DFT results

PBE+D3(BJ) gives a sheet of GeSSe (remark: doubtful: the gap is so narrow that the bands may be crossed or inverted) a calculated bandgap of 0.1 eV. PBE0+D3(BJ)-ATM predicts that a sheet of InGaTe2 (two layers, parallel, Te over a hollow) has a calculated bandgap of 2.1 eV. LDA (VWN) gives LiSc (space group P4/mmm, no. 123) (periodic 3/3 multilayer) a calculated bandgap of 0.0 eV. r²SCAN gives gallium orthophosphate (space group C222_1, no. 20) a calculated bandgap of 5.4 eV. In the lab, GaPO4 (P3121) shows a band gap of 7.1 eV. HSE gives ScAlB2N4 (space group P3m1, no. 156) (periodic 1/1 multilayer) a calculated bandgap of 3.1 eV. rev-vdW-DF2 gives rocksalt hafnium mononitride a calculated bandgap of 0.0 eV. In the lab, HfN (Fm-3m) shows a band gap of 0 eV (a metal, no gap). RPBE gives Ta2SnPbS4 (space group P-3m1) (1 + 1 superlattice) a calculated bandgap of 0.0 eV. r²SCAN gives PtAgCu2 (space group P4/mmm) a calculated bandgap of 0.0 eV. GGA-PBE predicts that a sheet of WSSe (parallel bilayer, S-on-W stacking) has a calculated bandgap of 1.1 eV. HSE06+D3(BJ) gives La2AlGaO6 (space group P4/mmm, no. 123) (periodic 1/1 multilayer) a calculated bandgap of 4.8 eV. GGA-PBEsol gives ScInB2O6 (space group R32, no. 155) (periodic 2/2 multilayer) a calculated bandgap of 3.7 eV. GW (G0W0@PBE) predicts that Al2B2N2AsP (space group P3m1, no. 156) (periodic 1/1 multilayer) has a calculated bandgap of 1.4 eV. GW (G0W0@PBE) predicts that Sc2In2AlGaN6 (space group Cm, no. 8) (periodic 1/1 multilayer) has a calculated bandgap of 2.5 eV. r²SCAN predicts that HfWC (space group P3m1, no. 156) has a calculated bandgap of 0.0 eV. rev-vdW-DF2 predicts that 6R-TaS2 (space group R3m) has a calculated bandgap of 0.0 eV. HSE predicts that a sheet of GeSc2Se2Te2 (two layers, parallel, Se over Ge) (remark: doubtful: the step to a band edge, which was taken from another method's bands, may not hold here) has a calculated bandgap of 0.0 eV. optB88-vdW gives MoWS3Se (space group P3m1, no. 156) (periodic 1/1 multilayer) a calculated bandgap of 0.7 eV. GGA-PBE predicts that ZnMnSeS (space group P3m1, no. 156) (periodic 4/4 multilayer) (remark: doubtful: the gap is so narrow that the bands may be crossed or inverted) has a calculated bandgap of 0.1 eV. r²SCAN gives ZrSnSe2S2 (space group P3m1, no. 156) (periodic 2/2 multilayer) a calculated bandgap of 0.8 eV. r2SCAN+rVV10 gives a sheet of Ge2SbBiSe5 (two monolayers stacked with a 180° twist, selenium above antimony) a calculated bandgap of 0.6 eV. HSE predicts that InGaAl2AsP2Sb (space group Pm, no. 6) (periodic 1/1 multilayer) has a calculated bandgap of 0.7 eV. HSE03 gives a sheet of GeBi2SeTe3 (parallel bilayer, Se-on-Te stacking) (remark: doubtful: the step to a band edge, which was taken from another method's bands, may not hold here) a calculated bandgap of 0.0 eV. PW91 predicts that MoWSi2C4 (space group P3m1, no. 156) (periodic 1/1 multilayer) has a calculated bandgap of 0.0 eV. HSE predicts that a sheet of molybdenum disulphide (bilayer, one layer rotated by 180°, S at the hollow site) has a calculated bandgap of 1.9 eV.